Sr2ScCuO6 (space group Fm-3m, No. 225) by MACE-MPA-0 (machine-learned potential) → volume 12 Å³ per atom
Ni2HfGe2 (space group I4/mmm, No. 139) by rVV10 → volume 15 Å³ per atom
Sc2MnAgC (space group P4/mmm, No. 123) by LDA (remark: not the ground state; doubtful) → volume 15 Å³ per atom
La2Ir3RhGe4 (space group P-4m2, No. 115) by r2SCAN+rVV10 → volume 19 Å³ per atom
WS2 (space group P-6m2), at 3 GPa by LDA+SOC → volume 18 Å³ per atom; vs observed: WS2 (R3m) at ambient pressure: volume = 17.74 Å³/atom (diffraction)
isoferroplatinum (FePt3), biaxially strained by -1.6% in the (001) plane by SevenNet-0 (machine-learned potential) (remark: not the ground state) → volume 14 Å³ per atom; vs observed: unstrained FePt3 (Pm-3m): volume = 14.42 Å³/atom (diffraction)
Y4Ag3Zn (space group P4/mmm, No. 123), biaxially strained by -2% in the (001) plane by PBEsol → volume 22 Å³ per atom
K6Fe2O5 (space group Cm, No. 8), -0.8% axial strain in the [001] direction by r2SCAN → volume 20 Å³ per atom